First-principles data

1. CdI2-type SnSe2, +1.5% axial strain along [11-20] at fixed cross-section: HSE06@PBE computed band gap 0.84 eV [lab value: unstrained SnSe2 (1T layered hexagonal (trigonal), P-3m1): band gap 1.0 eV (optical absorption)]
2. In3AlN4 [Pm]: hybrid DFT (HSE06) computed band gap 1.45 eV
3. hexagonal NiAl [P63/mmc]: WC computed band gap 0.00 eV [lab value: NiAl (CsCl structure, Pm-3m): band gap 0 eV (metallic, no gap)]
4. Ga2Al2N3Sb [P3m1]: SCAN computed band gap 0.00 eV
5. monoclinic Ga2AlAs2Sb [Cm]: r2SCAN+rVV10 computed band gap 0.42 eV
6. anatase TiO2, under 12 GPa pressure: GLLB-SC computed band gap 4.14 eV [lab value: TiO2 (anatase, I41/amd) at ambient pressure: band gap 3.2 eV (bulk)]
7. hexagonal ordered W0.5Mo0.5S2 [P-6m2], +2% isotropic strain within the (0001) plane: LDA+SOC computed band gap 0.57 eV [lab value: unstrained W0.5Mo0.5S2 (alloy, P63/mmc): band gap 1.4 eV (photoluminescence at ambient conditions)]
8. cubic Li2AgBi [Pm-3m]: SCAN computed band gap 0.00 eV
9. SnPbSSe [Pm], -0.75% uniaxial strain along [010]: B3PW91 computed band gap 1.54 eV
10. trigonal ordered GaTe0.25Se0.5S0.25 [P3m1]: PBE+D3(BJ) computed band gap 0.33 eV
11. CsRbPt3S4 [Cmcm]: HSE06@PBE computed band gap 2.54 eV
12. WSSe [R3m], at 1 GPa: GFN1-xTB (tight binding) computed band gap 1.44 eV [lab value: WSSe (R3m): optical gap 1.84 eV (film, 1 layer, photoluminescence band centre)]